Simulation summary

crystal & space group & case & measured & theory & remark & result \\
\hline
ordered Hf0.6Zr0.4S0.6Se1.4 & P3m1 & +1.5% biaxial strain in the (0001) plane, other dimensions held & - & MACE-MPA-0+D3(BJ) (machine-learned potential) & - & elastic strain energy 4.409 meV per atom; mean in-plane stress (negative in compression) 1.924 GPa \\
TiAu2 & I4/mmm & +0.8% biaxial strain in the (001) plane & - & PBE & - & magnetization M 0.10 μB per atom \\
Cd2ZrSiO6 & Fm-3m & - & - & r2SCAN & - & calculated Eg (direct) 0.705 eV \\
ordered In0.5Ga0.25Sc0.25N & P3m1 & - & - & B3LYP & - & calculated VBM–CBM gap 2.40 eV \\
Sb2Se3 & C2/m & - & Sb2Se3 (phase not stated): band gap = 1.2 eV (direct, approximate) & SCAN & - & calculated VBM–CBM gap 0.26 eV \\
TiIrO4 & Cmmm & +1.5% uniaxial strain along [001], other dimensions held & - & LDA (VWN) & - & calculated VBM–CBM gap 0.00 eV \\
gallium(II) telluride & - & 2D sheet, on the lattice of GaSe & - & PBE & - & VBM depth below vacuum 4.54 eV \\
TiMoSe2S2 & P-6m2 & -1% biaxial strain in the (0001) plane & - & PBE+D3(BJ) & - & average volume per atom 18.7 Å³ per atom \\
ordered Sn0.5Ge0.5Se0.875Te0.125 & Pm & +1% uniaxial strain along [100] & - & rVV10 & - & elastic strain energy 0.175 meV per atom; uniaxial stress σ (positive in tension) 0.193 GPa \\
ordered Ba0.5Sr0.5TiO3 & Fm-3m & +2.4% biaxial strain in the (110) plane & Ba0.5Sr0.5TiO3 (alloy, Pm-3m): smallest direct gap = 3.96 eV (film, optical transmittance) & r2SCANh & - & calculated Eg (direct) 2.852 eV \\
PbZnSTe & P4/mmm & at 1 GPa & - & r2SCAN & - & average volume per atom 25.2 Å³ per atom \\
ordered CsGeCl1.5Br1.5 & Cm & -1.2% biaxial strain in the (001) plane & - & LDA & - & elastic strain energy 1.918 meV per atom; mean in-plane stress (negative in compression) -0.814 GPa \\
ordered Cd0.5Zn0.5S & P-4m2 & on the lattice of CdZnSe2 & - & GLLB-SC & - & calculated Eg (direct) 2.070 eV \\
GeBiSbSe4 & I-4m2 & at 6 GPa & - & PET-OMat-S (machine-learned potential) & - & average volume per atom 25.1 Å³ per atom \\
AgTe & P63mc & - & - & MACE-MPA-0 (machine-learned potential) & - & ΔE relative to Pnma 113.3 meV per atom \\
TiMoSe2 & P-3m1 & - & - & PBE & - & average volume per atom 17.0 Å³ per atom \\
ZrRuBi & P-62m & at 8 GPa & - & PBEsol & - & average volume per atom 18.8 Å³ per atom \\
ZnHf2O5 & Cmcm & - & - & PBEsol & - & conduction-band effective mass 0.48 m_0 \\
Li4Mn3NiO8 & R-3m & - & - & WC & not the ground state; doubtful & D(E) averaged from about 0.4 eV below to about 0.4 eV above EF 0.521 states/eV per atom; spin polarization near EF -39.83 % \\
MoPt & P4/mmm & - & - & r2SCAN & - & lowest optical phonon frequency at Γ (imaginary shown as negative) 130.0 1/cm \\
CoNi3Si4 & Pm & at 8 GPa & - & SevenNet-l3i5 (machine-learned potential) & - & average volume per atom 11.6 Å³ per atom \\
CuBiO2 & P4mm & - & - & vdW-DF-cx & - & calculated VBM–CBM gap 0.00 eV \\
indium monosulfide & - & 2D sheet, +3.2% uniaxial strain in its plane, at right angles to a shortest lattice vector, other dimensions held & - & PBEsol & - & VBM depth below vacuum 6.28 eV \\
TlAl7 & R-3m & - & - & LDA & - & volumetric mass density 4.616 g/cm³; average distance from each atom to its closest neighbor 2.809 Å; a-axis lattice constant 2.940 Å; c-axis length 56.69 Å; average distance from the Tl site to its 12 nearest neighbors 3.106 Å \\